DFT results

- ZnMoO4 in P2/c, (110) surface, 3.6 Å film: LDA E_vac − E_CBM 4.7 eV
- (010) monoclinic K2HOBr surface in P21/m, 8.4 Å thin film: r2SCAN E_vac − E_CBM 1.1 eV
- (110) tetragonal MgCN2 surface in I-42d, 9.5 Å thin film: vdW-DF2 (remark: doubtful: the cells may differ in a second way, such as a distortion that only some of them made, so their differences needn't come from the stated change) E_vac − E_CBM 2.5 eV
- (11-20) trigonal RbHgTlCl6 surface in P312, 3.4 Å thin film: PBEsol E_vac − E_CBM 4.4 eV
- ZnO in R3m, (11-20) surface, 6.4 Å film: PBEsol E_vac − E_CBM 4.7 eV; vs experiment: ZnO (P63mc): electron affinity = 4.38 eV ((11-20) face)
- (010) monoclinic Cd5SSe2Te2 surface in Cm, 4.4 Å thin film: r2SCAN E_vac − E_CBM 3.5 eV
- CoFCl, 2D form: HSE06 E_vac − E_CBM 4.2 eV
- (100) tetragonal Cs2SnCl3Br surface in I4mm, 5.5 Å thin film: HSE06 E_vac − E_CBM 1.7 eV
- (11-20) trigonal BaVAsO6 surface in P312, 5.0 Å thin film: PBEsol E_vac − E_CBM 4.9 eV
- monoclinic BiInSb2Se6 in Cm, 2D form, 2-layer: r²SCAN+D4 (remark: doubtful) E_vac − E_CBM 4.6 eV
- orthorhombic Cr2Se2ClI in Pmm2, 2D form, 1 ML: MS-B86bl (remark: doubtful) E_vac − E_CBM 5.6 eV
- (11-20) hexagonal SrZnOTe surface in P63mc, 10.4 Å thin film: HSE06 E_vac − E_CBM 2.0 eV
- (100) tetragonal Rb2NiCl5 surface in I4mm, 17.6 Å thin film: HISS E_vac − E_CBM 6.1 eV
- InSiS3, sheet: HSE12 E_vac − E_CBM 4.2 eV
- (10-10) hexagonal SrTe surface in P63/mmc, 8.0 Å thin film: r2SCAN E_vac − E_CBM 2.9 eV; vs experiment: SrTe (Fm-3m): electron affinity = 2.4 eV (temperature dependence of conductivity and thermionic emission)
- monoclinic SnGeBi4Te8 in P2/m, 2D form, 1 ML: r2SCAN E_vac − E_CBM 4.2 eV
- KScSe2 in R-3m, (11-20) surface, 5.9 Å film: LDA E_vac − E_CBM 3.4 eV
- WMoS2Se2, 2D form: r2SCAN (remark: doubtful) E_vac − E_CBM 4.4 eV
- K2PdS2 in Cmc21, (010) surface, 11.5 Å film: LDA E_vac − E_CBM 3.1 eV
- (001) cubic V4AlSe8 surface in F-43m, 15.1 Å thin film: HSE06 (remark: doubtful: the cells may be in different spin or electronic states, so their differences needn't come from the stated change) E_vac − E_CBM 5.0 eV
- (001) monoclinic SnGe5 surface in P21/m, 10.1 Å slab, dangling bonds saturated with H: r²SCAN+rVV10 E_vac − E_CBM 4.3 eV
- (010) orthorhombic GaAlS3 surface in Pnma, 5.3 Å thin film: HISS E_vac − E_CBM 3.8 eV
- (010) orthorhombic Y2Se2Te surface in Immm, 8.4 Å thin film: SCAN+rVV10 E_vac − E_CBM 3.6 eV
- (101) tetragonal RbSrCl2Br surface in P4/mbm, 9.4 Å thin film: r2SCAN E_vac − E_CBM 1.9 eV